First-principles data

HSE06 gives CdBeSi$_{2}$P$_{4}$ (space group C2, No. 5) (non-spin-polarized) a theoretical minimum direct band gap of 2.04 eV and a calculated density of 3.34 g/cm^3.
In the lab, SrGeO3 (P-1) shows a density of 4.47 g/cm³ (triclinic, direct density measurement). In the lab, SrGeO3 (cubic perovskite, Pm-3m) shows a smallest direct gap of 3.5 eV and a band gap of 2.7 eV. HSE06 predicts that SrGeO$_{3}$ (space group P$\bar{1}$, No. 2) has a theoretical minimum direct band gap of 5.29 eV, a theoretical band gap with SOC of 5.29 eV, a calculated density of 4.55 g/cm^3 and an energy above the convex hull of competing phases of -56 meV per atom.